ordered Ge0.75Si0.25(010) surface [Pmm2] (6.5-Å-thick slab passivated with hydrogen) was studied in HSE12s, where its ionization potential equals 4.86 eV.
The (010) surface of AgCuGeSe3 [Cc] (12.1 Å film) was studied in HSE06 hybrid DFT, where its ionization potential equals 5.55 eV.
GaCd2AgSe4(010) surface [Cm] (thickness t = 8.4 Å) was studied in PBEsol+D3(BJ), where its ionization potential equals 5.43 eV.
Within r2SCAN meta-GGA, a (0001) thin film of NiBa2F6 (film thickness ~9 Å, plane indexed on the ordered lattice, Sr replacing the outermost Ba atoms) is found to have an ionization potential of 5.14 eV.
Within DFT (PBEsol), a (100) thin film of ordered Sc0.2In0.8N (≈7-Å-thick layer, film plane {310} in the underlying cubic frame, outermost In exchanged for Y) is found to have an ionization potential of 3.43 eV.
Within DFT (PBEsol), Li2TeF6(11-20) surface [P-31m] (thickness t = 10.1 Å) is found to have an ionization potential of 7.24 eV.
Within r2SCAN meta-GGA, Ag2CaSiSe4(100) surface [I222] (thickness t = 7.0 Å) is found to have an ionization potential of 5.73 eV.
A (100)-oriented surface of Cu2SnS3 (dicopper tin trisulfide) [Cmc21] (thickness t = 17.0 Å) was studied in r2SCAN meta-GGA, where its ionization potential equals 4.98 eV. Experimentally, Cu2SnS3 (Cc) has an ionisation energy of 5.18 eV (powder, photoemission yield spectroscopy).
double perovskite ReInSr2O6(010) surface (thickness t = 11.5 Å) was studied in BLYP, where its ionization potential equals 3.28 eV.
Within rVV10, a sheet of LuH2Br [R-3m] (1 layer) is found to have an ionization potential of 5.03 eV.
A (11-20)-oriented surface of Lu2O2Se (lutetium oxyselenide) [P-3m1] (thickness t = 5.6 Å) was studied in HSE06 hybrid DFT, where its ionization potential equals 4.78 eV.
Within DFT (PBEsol), a neutral sulfur-site vacancy (next to 2 As) in a sheet of AsS2 (calculated in a cell of 30 atoms) (remark: doubtful) is found to have an ionization potential of 5.47 eV.
ordered Ga0.8Al0.2P0.6As0.4(11-20) surface [R3m] (thickness t = 5.9 Å) was studied in r2SCAN meta-GGA, where its ionization potential equals 5.56 eV.
A (110) thin film of PbSbO2I (film thickness ~11 Å, plane indexed on the ordered lattice, Br replacing the outermost I atoms) was studied in DFT-LDA, where its ionization potential equals 6.09 eV.
AlInTe3(010) surface [Cc] (thickness t = 12.9 Å) was studied in r2SCAN meta-GGA, where its ionization potential equals 5.24 eV.
AgScF4(010) surface [P21/c] (thickness t = 5.2 Å) was studied in HSE06 hybrid DFT, where its ionization potential equals 7.97 eV.